Simulation summary

vdW-DF3-opt2 gives Pb₃SnSeTe₃ (space group R3m, rhombohedral) a theoretical band gap of 0.33 eV.

r²SCAN gives Pb₃Ge₁₁ (space group R3m, rhombohedral) (remark: metallic, and in good metals electrons carry most of the heat; the lattice part leaves out scattering by electrons, so may be too high) a softest optical mode frequency at q = 0 (negative if unstable) of 23.45 cm-1, a mean κ_lat (T = 300 K) of 9.605 W m-1 K-1, a 300 K lattice thermal conductivity (LTC) transverse to the c axis of 11.86 W m-1 K-1 and a mean κ_lat of the monoisotopic crystal at T = 300 K of 10.20 W m-1 K-1.

SevenNet-0 (machine-learned potential) gives GaCu₂Rh (space group P4/mmm, tetragonal) a softest optical mode frequency at q = 0 (negative if unstable) of 105.4 cm-1.

HSE12s predicts that Sn4SeTe7 (space group Cm) has a theoretical band gap of 0.00 eV.

r2SCAN+rVV10 gives V₂ZrN₃ (space group P4/mmm, tetragonal) (lattice parameters set to ZrTi₂N₃ values) an average DOS within approximately ±0.4 eV of the Fermi level of 0.582 states/eV per atom, a degree of spin polarisation around EF of 59.64 % and a maximum local spin moment of 1.714 μ_B.

Stillinger-Weber (force field) predicts that ZnHg₃S₂Te₂ (space group Pmm2, orthorhombic) has a cell volume per atom of 27.7 Å3/atom.

HSE03 gives zinc-blende BeS (space group F-43m) a theoretical lowest direct bandgap of 6.609 eV.

GGA-PBEsol gives Y₃MgO (space group Pm3̄m, cubic) a longitudinal wave velocity of the polycrystalline aggregate of 5.490 km/s, a transverse acoustic velocity vT in polycrystalline form of 3.287 km/s and a ΘD (elastic) of 387.5 K.

r²SCAN predicts that SrBa₂Cl₆ (space group P6̄2m, hexagonal) (+1.5% [11̄00]/[0001] shear strain) (remark: without LO-TO splitting) has a highest phonon wavenumber at q = 0 (without LO–TO splitting) of 229 cm-1.

PET-OMat-S (machine-learned potential) predicts that germanium carbide (space group R3̄m, rhombohedral) has a mean κ_lat (T = 300 K) of 144.7 W m-1 K-1, a 300 K lattice thermal conductivity (LTC) transverse to the c axis of 158.5 W m-1 K-1, a lattice contribution to the c-axis thermal conductivity at 300 K of 117.2 W m-1 K-1 and a mean κ_lat of the monoisotopic crystal at T = 300 K of 236.3 W m-1 K-1.

PBEsol+SOC predicts that rhombohedral elemental antimony (biaxial ε∥ = +1%, (112̄0) plane) has a cell volume per atom of 30.4 Å3/atom. Experimentally, unstrained Sb (R-3m) has a volume of 30.20 Å³/atom (diffraction).

vdW-DF2 gives Sn₃SiO₈ (space group C2, monoclinic) a formation energy per atom of -1.77 eV atom⁻¹.

r²SCAN predicts that RbH₂PO₃S (space group Cm, monoclinic) has a formation energy per atom of -1.66 eV atom⁻¹.

r2SCAN+D3(BJ)-ATM+SOC gives TiZrHf₂N₄ (space group P6̄m2, hexagonal) an average DOS within approximately ±0.2 eV of the Fermi level of 0.267 states/eV per atom.

LAK predicts that Ti2HfBi (space group P4/mmm) (on the lattice of Ti2TaBi) has an average DOS within approximately ±0.2 eV of the Fermi level of 0.975 states/eV per atom and a Fermi velocity averaged over the Fermi surface of 2.718 10⁵ m/s.

GGA-PBEsol predicts that corundum-type indium sulphide (remark: without LO-TO splitting) has a highest phonon wavenumber at q = 0 (without LO–TO splitting) of 334 cm-1. Measurements on In2S3 (beta, I41/amd) find a highest zone-centre phonon of 368 cm⁻¹ (300 K, Raman).